DFT results

Crystal; Symmetry; Case; Theory; Remark; Result; measured
Ti5Pt; Cmmm; +1% uniaxial strain along [010]; DFT (r2SCAN); -; "density of states within about 0.2 eV of the Fermi level 1.144 states/eV per atom; energy relative to the unstrained cell 0.491 meV/atom; uniaxial stress, positive in tension 1.470 GPa"; -
Ag₂CuAl; #123; -; hybrid DFT (HSE06); doubtful: it relaxed to a cell whose proportions differ from the given one's by over 8%; "density of states within about 0.2 eV of the Fermi level 0.228 states/eV per atom; mean Fermi velocity 13.24 10⁵ m/s; elastic constant C11 145.9 GPa; elastic constant C12 63.96 GPa; elastic constant C13 110.1 GPa; elastic constant C33 100.5 GPa"; -
Mg2RhCuO6; R3; +3% uniaxial strain along [11-20], other dimensions held; DFT (r2SCAN); doubtful: the average over energy may be far from the value at the Fermi level itself, and can even change the other way; density of states within about 0.2 eV of the Fermi level 0.594 states/eV per atom; -
HfPd₄In₃; #166; -; DFT (PBEsol); -; density of states within about 0.2 eV of the Fermi level 0.474 states/eV per atom; -
IrCoRhAl₄; #38; (001)-plane biaxial strain: -1%; optB86b-vdW; -; density of states within about 0.2 eV of the Fermi level 0.410 states/eV per atom; -
Ni₂Ge; #194; -; rSCAN; -; density of states within about 0.2 eV of the Fermi level 0.580 states/eV per atom; -
tetragonal Mo₂B; -; -; DFT (r2SCAN); -; density of states within about 0.2 eV of the Fermi level 0.655 states/eV per atom; -
Co2CuAl4; R-3m; on the lattice of Ir2CuAl4; DFT (r2SCAN); -; density of states within about 0.2 eV of the Fermi level 0.382 states/eV per atom; -
Pt₅Ag; #123; under biaxial strain of +1.6% in the (100) plane, other dimensions fixed; rSCAN; -; density of states within about 0.2 eV of the Fermi level 1.389 states/eV per atom; -
CaPdInGe; R3m; -; AM05; -; "density of states within about 0.2 eV of the Fermi level 0.422 states/eV per atom; mean Fermi velocity 6.435 10⁵ m/s"; -
UPt₄Ag; #216; -; PBEsol+SOC; doubtful: the cells may be in different spin or electronic states, so their differences needn't come from the stated change; density of states within about 0.2 eV of the Fermi level 1.418 states/eV per atom; -
Fe₃Ge; #221; (001)-plane biaxial strain: +3%; DFT (r2SCAN); -; "density of states within about 0.2 eV of the Fermi level 0.405 states/eV per atom; mean Fermi velocity 5.197 10⁵ m/s; spin polarisation near the Fermi level 0.91 %; largest spin moment on one atom 2.751 μB; energy relative to the unstrained cell 10.37 meV/atom; mean in-plane stress, positive in tension 4.127 GPa"; unstrained Fe3Ge (Pm-3m): ordered moment = 2.2 μB (for Fe, by magnetisation measurements)